r²SCAN+rVV10 with independent particles and r²SCAN+rVV10's gap gives AlSi3As (space group Cc) an electronic contribution to the relative permittivity at the independent-particle level of 12.72 and a polarization anisotropy of the absorption onset of 0.27 eV.

Boltzmann equation in r²SCAN, with Sc's mass set to 88.9 gives wolframite-type scandium orthotantalate (temperature: 300, mass of: Sc, mass: 88.9) a wave-like tunneling fraction of the lattice thermal conductivity at 300 K from the Boltzmann transport equation in r2SCAN with the mass of one element altered of 4 %, a four-phonon contribution to the total scattering rate of heat-carrying phonons at 300 K with one element's mass modified (BTE, r2SCAN) of 4 %, a phonon mean free path at 50% cumulative lattice thermal conductivity at 300 K (BTE, r2SCAN, one element's mass changed) of 35.5 nm, a κ<sub>L</sub> along a at 300 K (BTE, r2SCAN, one element's mass modified) of 10.06 W m⁻¹ K⁻¹, a b-axis lattice thermal conductivity at 300 K (BTE, r2SCAN) with the atomic mass of one element changed of 7.16 W m⁻¹ K⁻¹ and a κ<sub>L</sub> along c at 300 K (r2SCAN BTE, mass of one atomic species changed) of 12.53 W m⁻¹ K⁻¹.

r²SCAN predicts that TlCuHfSe<sub>3</sub> (thallium copper hafnium selenide) (space group Cmcm, No. 63) (remark: or more) has a hole effective mass in the heaviest direction of 50 mₑ.

r²SCAN predicts that FeNiSn (space group P63/mmc) has a heat of formation of 0.02 eV/atom.

r²SCAN+rVV10 predicts that Y<sub>3</sub>C<sub>4</sub>Br<sub>2</sub> (space group C2/m, No. 12) has a majority-minus-minority spin polarisation of the current of 0.0 %, an rms group velocity of electrons at the Fermi energy of 5.81 10⁵ m/s, a lowest plasma frequency ω<sub>p</sub> along any direction of 0.26 eV, a ρ × λ of 28.8 10⁻¹⁶ Ω m², a ρλ figure of merit along the optimum axis of 17.2 10⁻¹⁶ Ω m² and a largest principal plasma frequency of 4.35 eV.

r²SCAN gives intermetallic Li<sub>5</sub>Mg<sub>7</sub>Au<sub>4</sub> (space group P-43m, No. 215) a heat of formation of -0.48 eV/atom.

time-dependent LDA gives W<sub>3</sub>OsAl<sub>2</sub>Si<sub>6</sub> (tungsten osmium aluminum silicide) (space group P4/mmm, No. 123) a main peak position of the TDDFT energy-loss function of 21.6 eV.

r²SCANh predicts that Ba<sub>3</sub>BiP (barium bismuth phosphide) (space group P-6m2, No. 187) has a calculated energy band gap of 1.17 eV.

r²SCAN+rVV10 with independent particles and HSE06's gap, at 589 nm gives Na<sub>2</sub>CaTeBr<sub>2</sub> (space group I4/mmm, No. 139) a Δn at 589 nm (for hν < direct E<sub>g</sub>) of 0.142 and a sub-direct-gap refractive index n(589 nm) of 2.04.

a learned potential, on a structure that the potential relaxed and DFT didn't predicts that intermetallic Li<sub>2</sub>SrPtBe<sub>2</sub> (space group P-3m1, No. 164) has an equilibrium volume V<sub>0</sub> from ML force field relaxation only (no DFT relaxation) of 18.32 Å3/atom, a formation energy from a machine-learning potential on its own relaxed structure without DFT relaxation of -0.274 eV/atom and an energy relative to competing phases from a machine-learning potential, on a geometry optimized with the potential but not with DFT of 92 meV/atom.

r²SCAN, of the electrons alone, at long wavelengths gives LiNbF<sub>6</sub> (lithium hexafluoroniobate) (space group R-3, No. 148) a birefringence δ of 0.005 and an optical index n of 1.518.

r²SCAN+rVV10 predicts that ZrTiSe<sub>2</sub>S<sub>4</sub> (space group Pm, No. 6) (remark: or more) has a hole effective mass in the heaviest direction of 50 mₑ.

r²SCAN gives LiSr2Be(B2O5)(BO3) (space group P21/c) a m<sub>e</sub>* of 0.57 mₑ.

r²SCAN predicts that K<sub>2</sub>ZrSe<sub>3</sub> (potassium zirconium selenide) (space group C2/m, No. 12) has a heat of formation of -1.51 eV/atom.

r²SCAN predicts that B2N (space group I-4m2) has a density of 2.71 g/cm3, an energy above the convex hull of competing phases of 714 meV/atom, a cohesive energy per atom of 5.93 eV/atom and a N(E<sub>F</sub>) of 0.14 per eV per atom.

r²SCAN predicts that ThHfTiO6 (space group Cm) has a mean atomic volume of 13.7 Å3/atom.

r²SCAN predicts that Ni3N (space group R-3c) has a calculated energy band gap of 0.00 eV. When Ni3N (P6322) is measured, the band gap is 0 eV (metallic, no gap).

GGA-PBEsol gives PdCuH (palladium copper hydride) (space group P4/mmm, No. 123) a logarithmic average phonon frequency ω<sub>log</sub> of 34.3 meV and a product λ⟨ω²⟩ of EPC constant and mean square phonon frequency of 1061 meV².

HSE gives LiMnAuTe<sub>2</sub> (lithium manganese gold telluride) (space group P3m1, No. 156) a calculated energy band gap of 1.20 eV.

r²SCAN+rVV10 predicts that KCu<sub>4</sub>Se<sub>4</sub> (potassium copper selenide) (space group Fm-3, No. 202) has a heat of formation of -0.38 eV/atom.

r²SCAN predicts that Na<sub>3</sub>VO<sub>4</sub> (trisodium orthovanadate) (space group P-42<sub>1</sub>c, No. 114) has a density of 2.87 g/cm3, an energy above the convex hull of competing phases of 8 meV/atom and a cohesive energy per atom of 4.74 eV/atom. When Na3VO4 (cubic) is measured, the density is 2.722 g/cm³.

r²SCAN gives NaBaIrH<sub>6</sub> (sodium barium iridium hydride) (space group F-43m, No. 216) a hydrostatic piezoelectric charge coefficient of 0.0 pC/N, a largest shear component of the piezoelectric tensor d<sub>ij</sub> of 39.0 pC/N and a highest piezoelectric coupling k² for thickness-shear vibration of 19.0 %.

r²SCAN predicts that Ba<sub>3</sub>Ge<sub>2</sub>C<sub>6</sub>H<sub>3</sub> (space group P3m1, No. 156) has a mean atomic volume of 16.5 Å3/atom.

r²SCAN predicts that intermetallic YNiPt<sub>3</sub>Cu (space group P-6m2, No. 187) has a maximum atomic magnetic moment μ<sub>max</sub> of 0.66 μ_B, a net magnetization of 0.11 T, a modulus of the electron spin polarization P(E<sub>F</sub>) of 26 % and an energy by which FM order is favored over the best competing order of 5 meV per magnetic atom.

r²SCAN gives intermetallic NbMo<sub>2</sub>Al (space group P4<sub>2</sub>/mmc, No. 131) an integrated solar absorptance A<sub>sol</sub> of an optically flat surface of 38 %, a Q<sub>LSP</sub> (−ε′/ε″) at 633 nm of 0.00, an optical reflectivity at a wavelength of 633 nm of 57 %, a visible light transmission (VLT) at 10 nm film thickness of 16 %, a difference in %R between polarizations (λ = 633 nm) of 2 points and a ⟨ε<sub>2</sub>^inter⟩ (λ = 800–2500 nm) of 59.7.

r²SCAN gives SrGaSi (strontium gallium silicide) (space group I4<sub>1</sub>md, No. 109) a heat of formation of -0.50 eV/atom.

r²SCAN predicts that intermetallic K<sub>2</sub>Mg<sub>8</sub>Cd<sub>9</sub> (space group R-3m, No. 166) has a net magnetic moment μ of 0.00 μB/atom.

GGA-PBEsol predicts that LaNi2P2 (space group I4/mmm) has a bulk resistivity at room temperature of 23.4 micro-ohm cm. Measurements on it find a resistivity of 152 μΩ cm (polycrystal, 300 K, four-probe ac).

r²SCAN+D4 gives ThGeTe<sub>4</sub> (space group Cmc2<sub>1</sub>, No. 36) a mean atomic volume of 34.2 Å3/atom.

r²SCAN gives intermetallic Li<sub>2</sub>Mg<sub>2</sub>In (space group R-3m, No. 166) a density of 3.01 g/cm3, an energy above the convex hull of competing phases of 30 meV/atom, a cohesive energy per atom of 2.00 eV/atom and a N(E<sub>F</sub>) of 0.26 per eV per atom.

HSE predicts that TlAgSe (thallium silver selenide) (space group P4/nmm, No. 129) has a calculated energy band gap of 0.83 eV.

r²SCAN predicts that intermetallic Li<sub>9</sub>Y (space group R-3m, No. 166) (non-spin-polarized) has a mean atomic volume of 23.2 Å3/atom.